Crystal, Space group, Case, Functional, Remark, Result, measured
Li₆Mn₂O₇, P1̄, -, r2SCAN+U, -, calculated minimum vertical gap between the valence and conduction bands 2.56 eV, -
Pr₂NdSi₂, P4/mbm, (310) surface plane, r2SCAN, -, electron work function 3.17 eV, -
zinc-blende GaSb, F-43m, (110) surface, RPBE, -, E_ad of O using RPBE 0.89 eV; ΔE_ads(CO) at the RPBE level -0.10 eV; O adsorption energy minus CO adsorption energy (RPBE) 1.00 eV, -
Ba₃Er₂O₅I₂, I4/mmm, -, HSE06, 4f levels left out, calculated minimum vertical gap between the valence and conduction bands 5.04 eV, -
ScTi, P6̄m2, -, r2SCAN+rVV10, -, mean atomic volume 20.7 Å^3/atom, -
Cd₃ZnSe₄, P4̄3m, -, r2SCAN, -, net magnetic moment μ 0.00 Bohr magnetons per atom, -
Sc₅Sb₃S, P6₃/mcm, (112̄2) surface plane, "BEEF-vdW, on RPBE's structures", -, O adsorption energy (BEEF-vdW) -3.31 eV, -
CeThCN, R3m, (10-17) surface, r2SCAN, -, E_surf 1.06 J m⁻², -
stannite CuZn₂InS₄, I4̄2m, Zn(In) defect, "the study of a defect (r2SCAN, against HSE06's band edges, with one trapped carrier's self-interaction removed)", -, defect formation energy at mid-gap under the most favorable growth conditions 0.15 eV, -
zinc-blende CdTe, F-43m, -, derived from a search for surface states (r2SCAN+rVV10), -, surface-to-bulk band gap ratio (semilocal DFT) 100 %, -
Sc₄Si₂N, Immm, -, r2SCAN, -, crystal density 3.43 g/cm³; energy relative to competing phases 247 meV per atom; cohesive energy E_c 5.28 eV atom⁻¹; DOS at E_F 0.29 per eV per atom, -
Y12Bi3PO28, C2/m, -, r2SCANh, -, mean atomic volume 13.2 Å^3/atom, -
CsAgSe₄, P2₁2₁2₁, -, HSE06, -, calculated minimum vertical gap between the valence and conduction bands 2.11 eV; calculated band gap with SOC 2.05 eV, band gap 1.63 eV (optical diffuse reflectance)
GaGeSe, R3̄m, -, r2SCAN+D4, -, net magnetic moment μ 0.00 Bohr magnetons per atom, -
AgHgF₄, I4/mcm, -, r2SCAN, -, mean atomic volume 14.0 Å^3/atom, -
Ca₂GdO₃, P3̄m1, (101̄2) surface plane, r2SCAN, -, electron work function 3.13 eV, -
Sc₂AuZn, P4/mmm, (101) surface plane, r2SCAN+rVV10, -, E_surf 1.65 J m⁻², -
CsZnBi, P6̄m2, (112̄2) surface plane, RPBE, -, E_surf 0.15 J m⁻², -
Nb5Ir7, Pmm2, (111) surface, r2SCAN, -, E_surf 2.57 J m⁻², -
Ga₂SnO₄, Ama2, (131) surface plane, r2SCAN, -, E_surf 0.96 J m⁻², -
Mg₂Ge₃O₈, P4₃32, -, r2SCAN, -, mean atomic volume 10.8 Å^3/atom, -
orthorhombic LaYO₃, -, -, HSE06, -, electron complexity factor (HSE06) 1.7; smallest principal electron effective mass (HSE06) 2.20 m_0; largest principal electron effective mass (HSE06) 2.53 m_0; minimum vertical separation between the two lowest conduction bands near the CBM (HSE06) 0.05 eV; assured HSE06 conduction-band complexity factor 1.7; assured electron density-of-states effective mass (HSE06) 3.49 m_0, -
orthorhombic MnCoSi, Pnma, dilute limit of Cu doping, r2SCAN, -, solution enthalpy ΔH_sol of copper 0.44 eV; heat of solution of copper at its solubility limit 0.46 eV; change in supercell volume due to one Cu atom 1.6 Å^3; ΔH_sol(saturation) − ΔH_sol(elemental reference) 0.03 eV, -
Sr₃Ru₂O₉, P1̄, -, HSE06, -, calculated band-gap energy 1.77 eV, -